Calculated properties

HISS run on LaNiO6Br in P312 (remark: not the ground state; without LO-TO splitting) finished: top zone-centre optical mode = 765 1/cm
DFT (PBEsol) run on NiRhF6 in R-3, constrained to the GeRhF6 lattice finished: electronic density of states near the Fermi level (within about 0.2 eV) = 0.693 states/eV per atom, spin polarisation near the Fermi level = -81.89 %, maximum atom-resolved spin moment = 1.720 Bohr magnetons
vdW-DF-cx run on AgF2 (silver(II) fluoride) in Immm finished: electronic density of states near the Fermi level (within about 0.2 eV) = 0.838 states/eV per atom, mean carrier speed at the Fermi energy = 1.475 10⁵ m/s
HSEsol run on Cr6WSi in Pm-3 finished: lowest optical-branch frequency at the BZ center (negative for an imaginary mode) = 154.3 1/cm
optB88-vdW run on Sc3HfN4 in Cmmm finished: calculated VBM–CBM gap = 0.0 eV
GFN1-xTB (tight binding) run on SnGe4C7 in P3m1 finished: electronic density of states near the Fermi level (within about 0.4 eV) = 0.161 states/eV per atom
r2SCAN meta-GGA run on B2 yttrium antimonide finished: average volume per atom = 27 Å3/atom [measured: YSb (Fm-3m): volume = 29.28 Å³/atom (diffraction)]
r2SCAN meta-GGA run on Pd6SbTe2 in I4mm, at 2.5 gigapascals finished: electronic density of states near the Fermi level (within about 0.2 eV) = 0.497 states/eV per atom
vdW-DF-C09 run on Ta5Mn4Ni in P4/mmm, biaxially strained by +2% in the (001) plane finished: electronic density of states near the Fermi level (within about 0.2 eV) = 0.624 states/eV per atom
r2SCAN meta-GGA run on double perovskite Ba2MgUO6, biaxially strained by +2% in the (111) plane finished: static relative permittivity = 21
r²SCAN+D3(BJ) run on C22H12N2O2S in P-1, at 4 gigapascals (remark: doubtful) finished: CBM effective mass = 3.76 m₀
HSE06 hybrid DFT run on Pb3Zn3Se5Te in P3m1 finished: calculated smallest direct gap = 1.422 eV
OFR2 run on Mg2Pb3Se3S2 in Imm2, -0.75% uniaxial strain parallel to [100] finished: calculated smallest direct gap = 1.037 eV
DFT (PBEsol) run on Mg3HfRh8 in P3m1 finished: ΔEf = -0.4 eV atom⁻¹
HSE12s run on La3Y2LuO9 in P3m1, -0.75% biaxial strain in the (10-10) plane finished: calculated smallest direct gap = 5.269 eV
DFT-LDA run on PuPd2Si2 in I4/mmm finished: magnetic moment = 0.0 μB per atom